Calculated properties

Formula & Space group & Case & Functional & Computed electronic band gap [eV] & experiment \\
\hline
Ge$_{3}$Si$_{4}$Sn & Pm & - & HSEsol & 0.23 & - \\
FeNNa & P6$_{3}$mc & under biaxial strain of -1% in the (10-10) plane & r2SCAN & 0.49 & - \\
CsLiO$_{4}$W & F-43m & - & PBE+U & 4.46 & - \\
AsCuPtS$_{2}$ & Cmc2$_{1}$ & uniaxial strain ε = +2.4% along [010] & r2SCAN+SOC & 0.00 & - \\
MgO$_{2}$Zn & R-3m & -4.5% equibiaxial strain in (0001), other strain components zero & HSE06@PBE & 5.11 & MgO2Zn (alloy, P63mc): band gap 4.5 eV (film) \\
GaN$_{4}$Pb$_{2}$Ta & P4mm & pressurized to 6 GPa & HSE06@PBE & 1.00 & - \\
AsNa$_{6}$PSe$_{8}$ & P-4 & under biaxial strain of +0.75% in the (001) plane & mBJ & 1.50 & - \\
Na2NCl & P-6m2 & - & WC & 0.00 & - \\
Al$_{5}$GaN$_{8}$Y$_{2}$ & P4/mmm & at the lattice parameters of Y$_{2}$Sc$_{5}$GaN$_{8}$ & HSE06+D3(BJ)-ATM & 1.85 & - \\
rhombohedral B$_{4}$C & - & - & HSE06 & 2.51 & band gap 2.09 eV (optical measurements) \\
tetragonal BiOCl & P4/nmm & at 4 GPa & LDA & 2.59 & BiOCl (P4/nmm) at ambient pressure: band gap 3.23 eV (powder, diffuse reflectance) \\
Al$_{2}$As$_{3}$Ga$_{4}$P$_{3}$ & Cm & uniaxial strain ε = +3% along [010] & PBE & 0.77 & - \\
Al$_{2}$GaInO$_{6}$ & R3 & - & HSE06@PBE & 5.01 & - \\
CdPbSe$_{2}$ & R3m & pressurized to 4 GPa & HSE06@PBE & 1.10 & - \\
BiSbS3 & - & sheet & HSE06@PBE & 1.96 & - \\
C$_{2}$SiTi & R3m & - & LDA (VWN) & 1.21 & - \\